Computed values

crystal, symmetry, case, method, result, experiment
cubic perovskite LaTiO3, -, -, HSE06, theoretical E_gap 0.00 eV, "LaTiO3 (phase not stated): band gap 0.2 eV (antiferromagnetic insulating state, below 125 K)"
O12 Sn3 Sr1 Ti4, #38, -, r2SCAN, volume 13.3 Å³/atom, -
ZrNiSn, Cmcm, -, SCAN+rVV10, volume 18.5 Å³/atom, ZrNiSn (F-43m): volume 19.04 Å³/atom (diffraction)
Co1 Ge2 Pd1 Si2, #166, -, r2SCAN, formation enthalpy -0.14 eV atom⁻¹, -
NaBiSn2O6, C2/m, -, ωB97X, theoretical minimum direct band gap 8.221 eV, -
Fe5 Si1, #164, +1% (0001) biaxial strain, PBEsol+DMFT, max. long-lived d moment (PM state) 2.236 μ_B; largest instantaneous d-shell magnetic moment 2.551 μ_B, -
As3 Ga1 In5 Sb3, #25, +1.5% (100) biaxial strain, r2SCAN, reflectivity R(λ = 589 nm) 39.55 %; n at 589 nm 3.908; n at 193 nm 0.919; k at 193 nm 2.198, -
Hf1 S5 Te1 Zr2, #1, +1% (001) biaxial strain, r2SCAN+D3(BJ), theoretical minimum direct band gap 1.421 eV, -
P1 S2 Y3, #12, "chemically ordered, C2/m", PBEsol, formation enthalpy -2.04 eV atom⁻¹, -
Mo3 Se6 Te2 Ti1, #44, under an applied pressure of 4 GPa, vdW-DF-cx, density of electronic states g(E) within roughly 0.4 eV on either side of the Fermi level 0.406 states/eV per atom, -
Ga3 Rh4 Sc1, #166, -, vdW-DF-cx, volume 14.3 Å³/atom, -
Ba2 Rh2 Zn1, #166, +0.8% (10-10) biaxial strain, PBEsol, theoretical E_gap 0.00 eV, -